We ran r2SCAN on hexagonal calcium magnesium silicide (P$\bar{6}$2m, no. 189) and found that its calculated direct gap E$_{g}$^dir is 0.12 eV. When CaMgSi (Pnma) is measured, the band gap is 0.26 eV (photoemission).

When triclinic CrAgF$_{6}$ (P$\bar{1}$, no. 2) is calculated with r2SCAN+U, the average QTAIM charge of Ag is 1.34 e, the average QTAIM charge of Cr is 2.34 e and the average QTAIM charge of F is -0.61 e.